Calculated properties

Crystal; Space group; experiment; Method; Remark; Result
MgKP; No. 129; -; HSEsol; -; formation energy per atom -0.7 eV atom⁻¹
MnRb2I4; No. 11; -; r2SCAN+U; -; "ρ_calc 3.76 g/cm³; energy above the convex hull of competing phases -12 meV per atom"
spinel Sc2MnS4; -; -; a test of r2SCAN's magnetic order (no splitting calculated); -; average altermagnetic spin splitting (HSE06) 0.000 eV
Li3Nd2LuSe2S4; P-3m1; -; DFT-r2SCAN; 4f levels left out; calculated band gap 1.8 eV
PbAgI3; No. 148; -; r2SCAN+rVV10; -; "rigidity modulus 7 GPa; modulus of elasticity 19 GPa"
SnScNaS4; No. 91; -; DFT-r2SCAN; -; calculated direct band gap 1.73 eV
BaLiAs; No. 194; -; DFT-HSE06; -; calculated band gap 1.5 eV
Ni2Hf3Sc; No. 42; -; DFT-PBE; -; "rigidity modulus 20 GPa; modulus of elasticity 56 GPa"
cubic elpasolite CrKRb2F6; -; volume = 17.14 Å³/atom (diffraction); DFT-PBE; -; volume per atom 18 Å³ per atom
cesium copper trichloride; No. 147; -; r2SCAN+rVV10; the magnetic order is undecided; magnetic moment per atom 0.1 μB/atom
Bi2ZnEu; No. 139; -; r2SCAN+rVV10; -; formation energy per atom -0.6 eV atom⁻¹
MnCdSe2; No. 156; -; DFT-r2SCAN; -; volume per atom 27 Å³ per atom
ordered ZnTe0.75S0.25; No. 215; -; DD-RSH-CAM with spin-orbit coupling; -; calculated bandgap difference (lowest direct − fundamental, DD-RSH-CAM) 0.02 eV
CdLi2SiSe4; No. 82; -; HSEsol; -; calculated band gap 3.5 eV
Li3TeS3Br; No. 160; -; DFT-r2SCAN; -; formation energy per atom -1.0 eV atom⁻¹
Na4LiC3N5; No. 107; -; DFT-HSE06; -; calculated band gap 4.6 eV